Computed values

## WAl (P4/mmm)
HSE06 results
calculated band gap: 0.00 eV

## Mo5Ge2Si3 (P4/mmm)
HSE12s results
calculated band gap: 0.00 eV

## PtSe (R3m)
HISS results
calculated band gap: 0.00 eV

## GaAg2BO4 (I-4), (001)-plane biaxial strain: +1.5%
TASK results
calculated band gap: 1.47 eV

## GaMg2Zr (I4/mmm), fixed ZrIn2Ga cell
LDA results
calculated band gap: 0.00 eV

## GeInSbSe (P3m1), on the lattice of GeGaSbSe
r2SCAN+D3(BJ) results
calculated band gap: 0.34 eV

## GeSiC2 (P-4m2), +3% (001) biaxial strain, out-of-plane dimension fixed
GFN1-xTB (tight binding) results
calculated band gap: 2.31 eV

## CdB2GeO6 (R-3), fixed MgB2GeO6 cell
HISS results
calculated band gap: 7.66 eV

## α-copper gallium oxide, uniaxial strain ε = -0.8% along [0001]
HISS results
calculated band gap: 3.44 eV
experimental value: unstrained CuGaO2 (R-3m): band gap 2.55 eV (powder, optical absorption)

## Ga3P2As (P3m1), (0001)-plane biaxial strain: -2.25%
PBE0@PBE results
calculated band gap: 2.41 eV

## YK3I6 (R-3)
TPSSh results
calculated band gap: 4.40 eV

## YScIn2N4 (I4/mmm), at 8 GPa
LDA results
calculated band gap: 0.26 eV